compound  symmetry  system  theory  volume [Å^3/atom]  observed
hexagonal diamond Si  P63/mmc  -  SCC-DFTB (tight binding)  20.4  Si (Fd-3m): volume 20.02 Å³/atom (300 K, diffraction)
ordered Ga0.5In0.5N  R-3m, no. 166  -  DFT (PBEsol)  11.0  -
beta-brass (CuZn)  -  -  r2SCAN meta-GGA  12.5  volume 12.77 Å³/atom (diffraction)
MgSn5O6  P3m1, no. 156  -  DFT (PBE)  20.6  -
NaSbTe2  R-3m, no. 166  -  PET-OMat-S (machine-learned potential)  32.4  -
Be3La2P4  P-6m2, no. 187  -  PET-MAD-S 1.6 (machine-learned potential)  22.3  -
trigonal K2GeF6  -  -0.75% uniaxial strain along [0001]  PET-OMAD-S (machine-learned potential)  14.2  unstrained K2GeF6 (P-3m1): volume 14.13 Å³/atom (diffraction)
Ag5CuSn2  Pm, no. 6  -  MACE-MPA-0 (machine-learned potential)  18.6  -
ordered ZnS0.25Se0.5Te0.25  Pm, no. 6  -  DFT (PBE)  24.1  -
TiVO4  P-421m, no. 113  -2% uniaxial strain along [001]  DFT (PBEsol)  9.9  -
LaPt3B  P6/mmm, no. 191  -  r2SCAN meta-GGA  17.6  -
MgZn2Te3  Cm, no. 8  +1% uniaxial strain along [100]  DFT (PBEsol)  29.8  -
BaSrFe4Se6  Amm2  spins alternating (100) planes  DFT (PBE)  24.0  -
B2 AuTi  -  -  MS2  17.1  volume 17.23 Å³/atom (diffraction)
AlNO4  P3221, no. 154  -  SevenNet-l3i5+D3(BJ) (machine-learned potential)  10.4  -
NbWCr2N2  P4mm, no. 99  -  DFT (PBEsol)  10.6  -
wurtzite BP  P63mc  -0.5% biaxial strain in the (0001) plane  r2SCAN meta-GGA  11.5  unstrained BP (F-43m): volume 11.68 Å³/atom (diffraction)
GeTiO4  I41md, no. 109  -  SevenNet-0 (machine-learned potential)  10.2  -
ZnAl2GeO6  P-6m2, no. 187  at 1.5 GPa  rev-vdW-DF2  10.4  -
Si2P2O  Cmc21, no. 36  -  SevenNet-l3i5 (machine-learned potential)  18.2  -
ScGaBi2O6  R3, no. 146  -0.8% uniaxial strain along [11-20]  CHGNet 0.3.0 (machine-learned potential)  13.2  -
RuCoPdNi  Pmmm, no. 47  -1.5% biaxial strain in the (001) plane  PET-OMat-S (machine-learned potential)  12.6  -
wurtzite AlN  -  -2.25% uniaxial strain along [11-20]  DFT (PBE)  10.5  unstrained AlN (P63mc): volume 10.43 Å³/atom (diffraction)
NiPt  P-6m2, no. 187  -  DFT-LDA  12.8  -